Simulation summary

Crystal, Symmetry, measured, Method, Remark, Result
TiNb2O6, P42/mnm, -, r²SCAN+U+rVV10, -, maximum magnetic moment on an individual atom 0.73 μ_B; μ_0M_s 0.22 T; magnitude of the spin polarization at the Fermi level 96 %; FM stabilisation energy against the most favourable competing order 11 meV per magnetic atom
Li2MnS2, I4/mmm, -, r²SCAN+rVV10, -, maximum magnetic moment on an individual atom 4.04 μ_B; μ_0M_s 0.00 T; FM stabilisation energy against the most favourable competing order -28 meV per magnetic atom
CuGa3O6, R3, -, r2SCAN, the magnetic order is undecided, maximum magnetic moment on an individual atom 1.03 μ_B; μ_0M_s 0.24 T; FM stabilisation energy against the most favourable competing order 1 meV per magnetic atom
RbLiFe2O4, P21, -, r²SCAN+U, -, maximum magnetic moment on an individual atom 3.73 μ_B; μ_0M_s 0.00 T; FM stabilisation energy against the most favourable competing order -301 meV per magnetic atom
V2GaSn, P-1, -, r2SCAN, -, maximum magnetic moment on an individual atom 1.76 μ_B; μ_0M_s 0.00 T; magnitude of the spin polarization at the Fermi level 0.00 %
Cu4VO4, P21/c, -, r²SCAN+U, the magnetic order is undecided, maximum magnetic moment on an individual atom 0.85 μ_B; μ_0M_s 0.11 T; FM stabilisation energy against the most favourable competing order 1 meV per magnetic atom
Co3Bi, P4/nmm, -, r²SCAN+rVV10, the magnetic order is undecided, maximum magnetic moment on an individual atom 1.87 μ_B; μ_0M_s 0.93 T; magnitude of the spin polarization at the Fermi level 35 %; FM stabilisation energy against the most favourable competing order 1 meV per magnetic atom
SnMoN, P-3, -, r²SCAN+rVV10, -, maximum magnetic moment on an individual atom 0.56 μ_B; μ_0M_s 0.00 T; magnitude of the spin polarization at the Fermi level 0.00 %
BaIn2RuO6, P63/mmc, -, r2SCAN, the magnetic order is undecided, maximum magnetic moment on an individual atom 0.96 μ_B; μ_0M_s 0.00 T
CdFe4V2O12, R3m, -, HSE06, -, maximum magnetic moment on an individual atom 3.85 μ_B; μ_0M_s 0.00 T; FM stabilisation energy against the most favourable competing order -206 meV per magnetic atom
LaCr2Th2N6, I4/mmm, -, PBEsol, -, maximum magnetic moment on an individual atom 0.67 μ_B; μ_0M_s 0.00 T; magnitude of the spin polarization at the Fermi level 0.00 %; FM stabilisation energy against the most favourable competing order -16 meV per magnetic atom
HfV2Co, Pmn21, -, r2SCAN, the magnetic order is undecided, maximum magnetic moment on an individual atom 1.29 μ_B; μ_0M_s 0.09 T; magnitude of the spin polarization at the Fermi level 15 %
Sc4Si, P-421c, -, r2SCAN, -, maximum magnetic moment on an individual atom 0.25 μ_B; μ_0M_s 0.21 T; magnitude of the spin polarization at the Fermi level 71 %; FM stabilisation energy against the most favourable competing order 9 meV per magnetic atom
ZrNbMn3Zn, P-3m1, -, r2SCAN, -, maximum magnetic moment on an individual atom 3.30 μ_B; μ_0M_s 0.00 T; magnitude of the spin polarization at the Fermi level 0.00 %; FM stabilisation energy against the most favourable competing order -113 meV per magnetic atom
Mg5Ni2O8, P-3m1, -, r2SCAN, -, maximum magnetic moment on an individual atom 1.72 μ_B; μ_0M_s 0.00 T; FM stabilisation energy against the most favourable competing order -100 meV per magnetic atom
Sr3VO5, P4/ncc, -, HSE06, the magnetic order is undecided, maximum magnetic moment on an individual atom 0.72 μ_B; μ_0M_s 0.08 T; FM stabilisation energy against the most favourable competing order 0.0 meV per magnetic atom
MnPdGe2, P2/m, -, r2SCAN, -, maximum magnetic moment on an individual atom 3.55 μ_B; μ_0M_s 0.00 T; magnitude of the spin polarization at the Fermi level 0.00 %; FM stabilisation energy against the most favourable competing order -18 meV per magnetic atom
CuCd4O5, P-1, -, r²SCAN+U, -, maximum magnetic moment on an individual atom 0.67 μ_B; μ_0M_s 0.00 T; FM stabilisation energy against the most favourable competing order -1 meV per magnetic atom
Bi2Zn2Mn3In4Te8, Pmm2, -, r²SCAN+rVV10, the magnetic order is undecided, maximum magnetic moment on an individual atom 4.36 μ_B; μ_0M_s 0.00 T; FM stabilisation energy against the most favourable competing order -71 meV per magnetic atom
Mg2FeRuO6, R3, -, r²SCAN+U, -, maximum magnetic moment on an individual atom 3.85 μ_B; μ_0M_s 0.23 T; FM stabilisation energy against the most favourable competing order -183 meV per magnetic atom
Cr4Pd, I4/m, -, r²SCAN+rVV10, -, maximum magnetic moment on an individual atom 2.89 μ_B; μ_0M_s 0.00 T; magnitude of the spin polarization at the Fermi level 0.00 %; FM stabilisation energy against the most favourable competing order -437 meV per magnetic atom
KCu2Cl4F, P-1, -, r2SCAN, -, maximum magnetic moment on an individual atom 0.61 μ_B; μ_0M_s 0.00 T; FM stabilisation energy against the most favourable competing order -6 meV per magnetic atom
Li4CoFeS4, I-4, -, r2SCAN, -, maximum magnetic moment on an individual atom 3.19 μ_B; μ_0M_s 0.07 T; FM stabilisation energy against the most favourable competing order -115 meV per magnetic atom
Fe2MnGe, P4/mmm, "Fe2MnGe (hexagonal DO19, P63/mmc): saturation moment per atom = 1.255 μB (5 K, vibrating sample magnetometry)", r2SCAN, -, maximum magnetic moment on an individual atom 2.84 μ_B; μ_0M_s 1.76 T; magnitude of the spin polarization at the Fermi level 24 %; FM stabilisation energy against the most favourable competing order 45 meV per magnetic atom